| formula | symmetry | case | theory | remark | result | expt. |
|---|---|---|---|---|---|---|
| La2SbAs | P4/mmm | - | DFT (LDA) | - | volume 30.4 Å^3/atom | - |
| Sc-Pt-Ag compound ScPt2Ag | P4/mmm | - | DFT-PBEsol | - | volume 16.4 Å^3/atom | - |
| W-Mo-Pt-Al compound WMoPt2Al4 | Pmmm | - | DFT-r2SCAN | - | ΔE_f -0.40 eV atom⁻¹ | - |
| potassium bromide (KBr) | Cmcm | - | DFT-PBEsol | - | volume 43.6 Å^3/atom | KBr (Fm-3m): volume = 35.69 Å³/atom (diffraction) |
| Nb4Rh4Bi3Sb | P-43m | - | optB88-vdW | doubtful | volume 21.0 Å^3/atom | - |
| magnesium mercury zinc telluride (MgHg2ZnTe4) | I-42m | - | DFT (LDA) | - | ΔE_f -0.37 eV atom⁻¹ | - |
| RbIBrCl | R3m | - | DFT-HSE06 | - | calculated energy gap 2.94 eV | - |
| Hf-Pd compound HfPd | P2_1/m | - | DFT-HSE06 | - | volume 18.6 Å^3/atom | - |
| InAl3As4 | Pmm2 | - | r2SCAN+D3(BJ)-ATM | - | lowest zone-centre optic mode frequency (negative when imaginary) 64.16 cm-1; direction-averaged optical dielectric constant 8.914; isotropically averaged refractive index n(λ → ∞) 2.986 | - |
| Cu2CdPbSTe3 | Cm | - | DFT-PBEsol | - | lowest zone-centre optic mode frequency (negative when imaginary) 42.47 cm-1 | - |
| barium iridium oxide (Ba2IrO4) | I4/mmm | ε_biax = +0.5% in the (110) plane | SG4 | - | N(E) within ~0.2 eV of E_F 0.526 states/eV per atom; energy difference ΔE with respect to the unstrained lattice 0.387 meV/atom; avg. in-plane stress (+ = tension) 1.016 GPa | - |
| In3P2Sb | P-4m2 | - | WC | doubtful: it includes the strain energy of another functional's geometry | ΔE_f -0.12 eV atom⁻¹ | - |
| beryllium zinc sulfide (BeZn3S4) | R3m | +2.4% strain along the [1-100] axis, no transverse cell relaxation | DFT-r2SCAN | without LO-TO splitting | ω_max(Γ) 587 cm-1 | - |
| palmierite-type Ba3V2O8 | - | at 4 GPa | B1WC | - | calculated lowest direct band-gap energy E_dir 5.482 eV | Ba3V2O8 (R-3m) at ambient pressure: optical gap = 3.57 eV (powder, diffuse reflectance edge) |
| indium aluminum gallium sulfide (In2AlGaS4) | P1 | - | BEEF-vdW | - | volume 27.9 Å^3/atom | - |
| GeSi7 | Cm | - | DFT-PBEsol | without LO-TO splitting | ω_max(Γ) 501 cm-1 | - |
| hafnium titanium nitride (HfTi5N6) | P-6m2 | - | HISS | - | N(E) within ~0.4 eV of E_F 0.235 states/eV per atom | - |
| Nb3CoAl3Ge2 | P-62m | - | SG4 | - | N(E) within ~0.2 eV of E_F 0.401 states/eV per atom | - |
| Sr-Mg-Zn-Ga compound SrMgZnGa2 | I-4m2 | ε_biax = +1.5% in the (110) plane | HISS | - | volume 22.7 Å^3/atom | - |
| aluminum boride (AlB2) | P6/mmm | +2.4% strain along the [11-20] axis, no transverse cell relaxation | DFT-HSE06 | - | N(E) within ~0.2 eV of E_F 0.107 states/eV per atom; energy difference ΔE with respect to the unstrained lattice 8.467 meV/atom; uniaxial stress (tension positive) 12.98 GPa | - |
| Hf-V-Ru compound Hf4VRu | P4/mmm | - | DFT-PBEsol | not the ground state | lowest zone-centre optic mode frequency (negative when imaginary) 44.38 cm-1 | - |
| indium sulfide (InS) | Pnnm | ε_biax = -0.5% in the (100) plane | DFT-r2SCAN | - | unit cell dimension a 4.756 Å; lattice parameter b 10.60 Å; lattice constant c 3.943 Å; calculated density 4.905 g/cm³; average nearest-neighbor distance 2.523 Å; shortest bond length from S to its first coordination sphere 2.523 Å | InS (orthorhombic, Pnnm): a = 4.451, b = 10.65, c = 3.946 Å (single crystal, 275 K, single-crystal X-ray diffraction, on the paper's own axes); unstrained InS (orthorhombic, Pnnm): density = 5.2 g/cm³ (298 K) |
| hafnium tantalum zirconium nitride (HfTa2Zr3N6) | P-6m2 | in the unit cell of HfTa2Nb3N6 | HISS | - | calculated energy gap 0.00 eV | - |
| barium zinc fluoride (BaZnF4) | Cmcm | - | RS-DDH | - | calculated energy gap 9.27 eV | - |
| Sn2As2Te5 | P-3m1 | +2% biaxial strain in the (0001) plane | DFT-HSE06 | doubtful: the k-points may have missed a band edge, or a crossing of bands | calculated energy gap 0.29 eV | - |
| Pt-Co compound Pt2Co3 | R-3m | - | DFT-r2SCAN | - | polycrystalline shear wave velocity 2.709 km/s; θ_D from the mean sound velocity 384.0 K | - |
| KPN2 | Fd-3m | - | rVV10 | - | bulk modulus B_0 168 GPa | - |
| barium strontium sulfide (BaSr3S4) | P4/mmm | - | DFT-PBEsol | - | C13 18.15 GPa; C33 116.9 GPa; C44 23.28 GPa; ν_VRH 0.244; polycrystalline P-wave velocity 4.878 km/s; polycrystalline shear wave velocity 2.839 km/s | - |
| hafnium tin platinum selenide (Hf2SnPtSe8) | P2/m | - | rVV10 | - | calculated energy gap 0.00 eV | - |
| Hf-Ag compound HfAg2 | P4/nmm | - | HISS | - | calculated energy gap 0.00 eV | - |
| lanthanum hafnium niobium oxide (LaHfNbO6) | P-31c | ε_biax = -1% in the (0001) plane | DFT-PBEsol | without LO-TO splitting | ω_max(Γ) 715 cm-1 | - |
| 1T-HfSe2 | P-3m1 | -1% uniaxial strain along [11-20] | r2SCAN+rVV10 | - | energy difference ΔE with respect to the unstrained lattice 0.981 meV/atom; uniaxial stress (tension positive) -1.237 GPa | - |